Calculated properties

With hybrid DFT (HSE06), we obtain for monoclinic aluminium arsenide (space group C2/m) a computed band gap of 0.70 eV. When AlAs (F-43m) is measured, the band gap is 2.2 eV (0 K). With DFT (PBEsol), we obtain for a Sn-for-Bi substitution (Sn_{Bi}) (site 1 of 2) in parkerite-type Rh₃Bi₂S₂ (dopant: Sn, 25%) (remark: doubtful) a lattice constant c of 7.914 Å. With GLLB-SC, we obtain for the (1 1 0) surface plane of chalcopyrite MgSnAs₂ (space group I4̄2d) (6.5-Å-thick slab) a computed smallest direct gap of 1.443 eV. With rev-vdW-DF2, we obtain for CdI2-type platinum(IV) selenide a density of states within about 0.2 eV of the Fermi level of 0.205 states/eV per atom. With DFT (PBE), we obtain for rhombohedral Li₅Bi (space group R32) a volume of 19.8 Å³/atom. Calculations on the (1 0 0) surface plane of monoclinic K₅Cl₃Br₂ (space group C2/m) (13.3-Å-thick slab) with DFT (PBE) yield a computed band gap of 3.77 eV. Calculations on the (1 0 0) surface plane of monoclinic NiAl₅ (space group C2/m) (6.7-Å-thick slab) with DFT (PBE) yield a density of states within about 0.2 eV of the Fermi level of 0.495 states/eV per atom. Calculations on trigonal PtPdNi₂Si₂ (space group P3m1) with DFT (LDA) yield a bulk modulus of 173 GPa. Calculations on a two-dimensional structure of rhombohedral Ga₂TeSe (space group R3m) (1-layer) with HSE06@PBE yield a computed band gap of 1.90 eV. Experimentally, GaTe0.5Se0.5 (alloy, monoclinic, C2/m) has a band gap of 1.8 eV (nanostructure, photoluminescence). With DFT (PBEsol), we obtain for In3PSb2 (space group Imm2) a shear modulus (Hill average) of 24.10 GPa, a Young's modulus (Hill average) of 62.34 GPa, a Poisson's ratio (Hill average) of 0.293, a Vickers hardness (empirical estimate) of 3.639 GPa, a longitudinal speed of sound in a polycrystal of 3.861 km/s and a transverse speed of sound in a polycrystal of 2.087 km/s. With DFT (PBE), we obtain for the (1 0 0) surface plane of orthorhombic FeCoB₂ (space group Pmn2₁) (6.0-Å-thick slab) a net magnetic moment of 0.32 μB/atom. With rigid-ion Morse (force field), we obtain for monoclinic zirconium(IV) oxide (space group P2₁/c) a volume of 11.8 Å³/atom. Experiment gives it a volume of 11.88 Å³/atom (diffraction). With PBE+D3(BJ), we obtain for Janus SnSSe a volume of 24.0 Å³/atom. With DFT (r2SCAN), we obtain for Al substituting for Y in A-type Y2O3 (space group P-3m1) (1 in 18) a substitution energy of 1.94 eV. With DFT (PBEsol), we obtain for the (112̄0) surface plane of trigonal Ti₂ZrCN₂ (space group P3m1) (7.7-Å-thick slab) a mean distance to the nearest neighbour of 2.055 Å, a distance between the film's outermost nuclei of 6.287 Å and a shortest distance between two atoms of 1.958 Å. With MACE-MPA-0 (machine-learned potential), we obtain for the (0 0 1) surface plane of monoclinic PdNiSi₂ (space group P2₁/m) (17.8-Å-thick slab) a surface energy of 1.56 J/m2.